DFT results

DFT (PBEsol) gives NaScCdCl6 in P3, trigonal (remark: without LO-TO splitting) a highest phonon wavenumber at q = 0 (without LO–TO splitting) of 293 cm^-1.

HSE06 hybrid DFT predicts that Ga3Al2P4N in R3m, rhombohedral has a calculated lowest direct bandgap of 0.328 eV and a mh* (harmonic average over directions) of 0.286 m₀.

PET-OMat-S (machine-learned potential) predicts that ScAg4 in I4/m has an average volume per atom of 18.2 Å³/atom. As measured, it has a volume of 17.58 Å³/atom (diffraction).

r2SCAN+rVV10 predicts that Sc3Pd2Au in P4/mmm, tetragonal has a D(E) averaged from about 0.2 eV below to about 0.2 eV above EF of 0.642 states/eV per atom.

r2SCAN+D3(BJ) gives WSCl4 in P-1 (at 2 GPa) (remark: without LO-TO splitting) a highest phonon wavenumber at q = 0 (without LO–TO splitting) of 575 cm^-1.

PET-OMat-S (machine-learned potential) gives Zn2Cu in P4/nmm, tetragonal (remark: without LO-TO splitting) a highest phonon wavenumber at q = 0 (without LO–TO splitting) of 209 cm^-1.

HSEsol predicts that NaCuO in I4/mmm, tetragonal has a calculated energy gap of 2.67 eV.

optPBE-vdW gives FePd2Cu in P4/mmm (-0.75% uniaxial strain along [001]) an average volume per atom of 14.0 Å³/atom.

DD-RSH-CAM gives cubic indium phosphide in F-43m, cubic a calculated energy gap of 1.19 eV. When InP (F-43m) is measured, the band gap is 1.35 eV (sphalerite, at Γ).

GW (G0W0@r2SCAN) gives K2SrSiO4 in I-42m a calculated energy gap of 5.50 eV.

vdW-DF2 gives ZrNb3Al2C2 in P3m1, trigonal an E_f of -0.57 eV/atom.

SCAN+rVV10 predicts that ordered K2Si0.5Ge0.5P2 in I222, orthorhombic has an average volume per atom of 27.2 Å³/atom.